Calculated properties

1. CrPCl, freestanding sheet, two layers, parallel, P over Cl: DFT-LDA calculated band gap E_g 0.0 eV
2. SnBiSbTe₄, freestanding sheet, two layers, parallel, Te over Bi: rev-vdW-DF2 (remark: doubtful) interlayer binding energy of the bilayer 0.298 J/m²
3. MoSTe, freestanding sheet: r²SCAN+rVV10 (remark: doubtful) ionisation energy 6.1 eV
4. CoPd2Ni2 (space group R3m): GGA-PBE net magnetic moment μ 0.8 μB per atom
5. Ta₂CN (space group P6̄m2), 4 + 4 superlattice: GGA-PBE density 14.28 g cm⁻³, average nearest-neighbour interatomic distance 2.237 Å, length of lattice vector a 3.004 Å, cell parameter along the c axis 23.09 Å, average nearest-neighbor distance around N (CN = 6) 2.259 Å, average nearest-neighbor distance around C (CN = 6) 2.253 Å
6. CsRbAu₂Te₂ (space group P2/m), 2 + 2 superlattice: GGA-PBEsol electron effective mass 0.37 m0
7. CuAgAl2Se4 (space group Pc), 2 + 2 superlattice: GGA-PBE ΔH_f -0.6 eV/atom
8. ZrSnSe₄ (space group P2/m): GGA-PBEsol (remark: doubtful) electronic DOS in a window of about ±0.4 eV centered on the Fermi energy 0.268 states/eV per atom
9. cubic perovskite LaGaO₃: SevenNet-l3i5 (machine-learned potential) atomic volume 12 Å³/atom [experimental value: LaGaO3 (Pnma): volume 11.74 Å³/atom (diffraction)]
10. CrMoNi6 (space group Pmm2), 1 + 1 superlattice: MACE-MPA-0 (machine-learned potential) G_VRH 94.23 GPa, E_Hill 246.5 GPa, highest Γ-point phonon frequency of the simulation cell 246.6 1/cm, polycrystalline Poisson's ratio ν (Hill average) 0.308, longitudinal sound speed in the polycrystalline material 6.161 km s⁻¹, isotropic aggregate V_S 3.244 km s⁻¹
11. NbW₂CrP₂ (space group P4mm): GGA-PBE ΔH_f -0.3 eV/atom
12. Pb₂CSn (space group P4̄m2): PET-OMAD-S (machine-learned potential) atomic volume 26 Å³/atom
13. TiSe2, sheet, two layers, turned 180°, Se over Se: SCAN electron work function 5.5 eV
14. Cs₂V₂I₃Br₃ (space group P3̄m1), 2 + 2 superlattice: RPBE (remark: not the ground state; doubtful) hole eff. mass (directional harmonic avg.) 3.415 m0
15. Al₂AsPS₄Se₄ (space group P2), 1 + 1 superlattice: PBE+D3(BJ) average nearest-neighbor distance around P (CN = 4) 2.168 Å, average nearest-neighbor distance around As (CN = 4) 2.296 Å
16. CdHgSSe (space group R3m): AM05 atomic volume 28 Å³/atom
17. HfZrTi₂O₈ (space group P2₁), 2 + 2 superlattice: GGA-PBEsol average nearest-neighbor distance around Hf (CN = 6) 2.070 Å, average nearest-neighbor distance around Zr (CN = 6) 2.092 Å
18. ZrNbC₂ (space group P4/mmm): PET-OMat-S (machine-learned potential) atomic volume 12 Å³/atom
19. HfSe₂, freestanding sheet: r²SCAN electron affinity (EA) 5.0 eV
20. wurtzite HgSe (space group P63mc): GGA-PBEsol (remark: doubtful) atomic volume 29 Å³/atom [experimental value: HgSe (F-43m): volume 27.98 Å³/atom (diffraction)]
21. AlInGa₄P₆ (space group P3m1), 1 + 1 superlattice: MACE-MPA-0 (machine-learned potential) incompressibility 79 GPa
22. TiTe₂, freestanding sheet, two layers, parallel, Te over Te: DFT-LDA electronic DOS in a window of about ±0.2 eV centered on the Fermi energy 0.498 states/eV per atom, interlayer binding energy of the bilayer 0.135 J/m²
23. TaVNb₂N₄ (space group Pmm2), 2 + 2 superlattice: DFT-LDA ΔH_f -1.5 eV/atom
24. InTe, freestanding sheet, two layers, parallel, Te over a hollow: PBE+D3(BJ) electron affinity (EA) 4.0 eV
25. Ta₃Nb₃C₂N₄ (space group Pmm2), 1 + 1 superlattice: PET-OMat-S (machine-learned potential) G_VRH 193.9 GPa, E_Hill 481.3 GPa, polycrystalline Poisson's ratio ν (Hill average) 0.241, longitudinal sound speed in the polycrystalline material 7.150 km s⁻¹, isotropic aggregate V_S 4.178 km s⁻¹, Θ_D (elastic) 616.0 K
26. Fe₂Co₃Pt₃ (space group P4̄m2): GGA-PBEsol electronic DOS in a window of about ±0.4 eV centered on the Fermi energy 0.914 states/eV per atom, spin polarisation in the vicinity of the Fermi level -50.39 %, largest local magnetic moment (spin contribution) 3.036 μ_B
27. TaS₂, freestanding sheet, two layers, turned 180°, S over S: r²SCAN electronic DOS in a window of about ±0.2 eV centered on the Fermi energy 0.514 states/eV per atom
28. Sb2SeTe2, sheet, two layers, turned 180°, Se over Te: SevenNet-l3i5+D3(BJ) (machine-learned potential) interlayer binding energy of the bilayer 0.210 J/m²
29. NaLiSe₂ (space group P6₃/mmc): PET-OMAD-S+D3(BJ) (machine-learned potential) atomic volume 20 Å³/atom
30. AlGaPSb (space group Pm), 1 + 1 superlattice: PW91 calculated band gap E_g 0.0 eV
31. MoWSi₂C₄ (space group P3m1), 2 + 2 superlattice: DFT-LDA atomic volume 11 Å³/atom
32. BiFeO₃ (space group R3c): GGA-PBEsol (remark: not the ground state) atomic volume 12 Å³/atom [experimental value: volume 12.36 Å³/atom (296 K, diffraction)]